DFT results

According to SevenNet-l3i5 (machine-learned potential), ZrGeSiO₆ in P2 has a formation energy per atom of -2.5 eV per atom.

According to rev-vdW-DF2, SnHfO3 in R-3 (-3% biaxial strain in the (0001) plane) has an effective mass of electrons of 0.98 m_e.

According to WC, AuCu3-type YSn₃ (remark: doubtful) has a DOS near EF (about ±0.2 eV) of 0.484 states/eV per atom.

According to PBE+D3(BJ), hafnium disulfide (HfS₂) in P6₃/mmc has a mean atomic volume of 22 A^3/atom.

According to DFT (PBE), Ag₃Cu₉Sn₄ in Pm (uniaxial ε_[001] = +4.5%, ε⊥ = 0) has a uniaxial stress (+ tensile, − compressive) of 4.327 GPa.

According to LAK, WMn in Cmmm has a D(EF) of 0.774 states/eV per atom, a Fermi velocity averaged over the Fermi surface of 4.708 10⁵ m/s, a spin polarisation near the Fermi level of -14.00 % and a highest spin magnetic moment among all atomic sites of 2.961 μB.

According to r2SCAN+D3(BJ), TiSiO4 in Cmmm has a formation energy per atom of -3.1 eV per atom.

At the DFT (PBEsol) level, westerveldite (iron arsenide) (+0.75% equibiaxial strain in (100)) shows a computed bandgap energy of 0.0 eV. In the lab, unstrained FeAs (Pnma) shows a band gap of 0 eV (metallic, no gap).

At the GFN1-xTB (tight binding) level, Si₉Ge₃N₁₆ in P1 (-1.5% equibiaxial strain in (100)) shows a mean atomic volume of 12 A^3/atom.

At the PW91 level, BaSrAl7Ge in P4mm shows a DOS near EF (about ±0.2 eV) of 0.343 states/eV per atom.

At the DFT (PBEsol) level, Si₅C₄Sn in R3m (under 5 GPa pressure) shows a relative change in volume ΔV/V0 of -4.618 %.

At the HSE06@PBE level, Li2TaNbO6 in Amm2 (+1.5% biaxial strain in the (100) plane) shows a computed minimum direct band gap of 5.440 eV.

At the rev-vdW-DF2 level, In₂SbBr in P6̄m2 shows a DOS near EF (about ±0.2 eV) of 0.426 states/eV per atom.

According to DFT (PBEsol), TiMoRu₂ in P4/mmm has a mean atomic volume of 14 A^3/atom.

At the DFT (PBE) level, MoCrN in P4/nmm shows a volumetric mass density of 8.363 g/cm³, a mean nearest-neighbour distance of 2.028 angstrom, a lattice parameter a of 2.972 angstrom, a c lattice constant of 7.283 angstrom and a mean bond length between the Mo site and its 5 nearest neighbours of 2.152 angstrom.

According to DFT (PBE), Zn5Ge in R32 (+1.5% biaxial strain in the (0001) plane) has a computed bandgap energy of 0.0 eV.

According to SevenNet-0 (machine-learned potential), Al4Sb3As in P-43m has a G_Hill of 19.95 GPa, a Hill-averaged Young's modulus of 53.14 GPa, a second-order elastic constant C11 of 73.19 GPa, a second-order elastic constant C12 of 42.32 GPa and a second-order elastic constant C44 of 23.69 GPa.

According to HSE06@PBE, MgZn₂O₃ in Cm has a computed bandgap energy of 3.2 eV. As measured, MgZn2O3 (alloy, P63mc) has a band gap of 3.99 eV (film, optical transmission).

According to DFT (LDA), Mo₂SeTe₃ in P6̄m2 has an effective mass of electrons of 0.67 m_e.

According to DFT (PBEsol), aluminum arsenide (AlAs) in R3̄m (lattice parameters set to AlSb values) has a DOS near EF (about ±0.2 eV) of 0.562 states/eV per atom and a Fermi velocity averaged over the Fermi surface of 10.59 10⁵ m/s.

At the DFT (PBE) level, CsCuF₂ in R3̄m (remark: doubtful) shows a direction-averaged hole mass mh (harmonic mean) of 4.969 m_e.

At the DFT (LDA) level, zinc indium sulfide (ZnIn₂S₄) in Fd3̄m (-1.6% axial strain in the [111] direction) shows a lattice parameter a of 10.47 angstrom, a volumetric mass density of 4.900 g/cm³, a mean nearest-neighbour distance of 2.400 angstrom, a shortest S–neighbor distance in the first coordination shell of 2.317 angstrom, a distance from S to its farthest first-shell neighbor of 2.583 angstrom and an avg. transverse strain εT of 0.448 %. As measured, ZnIn2S4 (spinel, Fd-3m) has a density of 4.74 g/cm³ (prepared at 40 kbar and 670 K, quenched). As measured, unstrained ZnIn2S4 (Fd-3m) has a = 10.59 Å (diffraction).

According to DFT (PBE), TaGa₃ in I4/mmm has a lattice parameter a of 3.840 angstrom, a c lattice constant of 8.761 angstrom, a volumetric mass density of 10.03 g/cm³, a mean nearest-neighbour distance of 2.715 angstrom, a shortest Ta–neighbor distance in the first coordination shell of 2.715 angstrom and a distance from Ta to its farthest first-shell neighbor of 2.913 angstrom. Experiment gives TaGa3 (I4/mmm) a = 3.796, c = 8.704 Å (D022).

At the DFT (r2SCAN) level, Sn₃SSe₂ in Immm shows a mean atomic volume of 26 A^3/atom.

According to DFT (PBE), tetragonal cesium superoxide in I4/mmm (under 0.5 GPa pressure) has a mean atomic volume of 24 A^3/atom. As measured, CsO2 (I4/mmm) at ambient pressure has a volume of 24.55 Å³/atom (diffraction).

According to DFT (r2SCAN), PbSb2O6 in P-31m has a frequency of the lowest Γ-point optical mode (negative values denote imaginary frequencies) of 73.70 cm-1, a mean clamped-ion dielectric constant of 4.079 and a direction-averaged n(0) of 2.020. As measured, it has a refractive index of 1.92 (at 589 nm, along c, immersion in Cargille liquids).

According to PBE+U, Na5Cr2F13 in C2/m has a total magnetic moment per atom of 0.2 Bohr magnetons per atom.

At the DFT (PBE) level, YIn₂GaO₆ in R3 (lattice parameters set to ScIn₂GaO₆ values) shows a mean nearest-neighbour distance of 2.043 angstrom and a mean bond length between the Y site and its 6 nearest neighbours of 2.245 angstrom.

At the DFT (PBE) level, Sr₂HfRuO₆ in C2/m (-1% equibiaxial strain in (001)) shows a computed bandgap energy of 0.0 eV.

At the SCAN level, an ultrathin sheet of TaMoSe₄ (uniaxial ΔL/L0 = +2% along the in-plane direction orthogonal to a shortest lattice vector) shows a workfunction of 5.6 eV.

At the PET-MAD-S 1.6 (machine-learned potential) level, Pb2Zn3SeTe4 in Imm2 shows a mean atomic volume of 34 A^3/atom.

According to DFT (LDA), face-centered cubic rhodium has a mean atomic volume of 13 A^3/atom. Experiment gives it a volume of 13.75 Å³/atom (diffraction).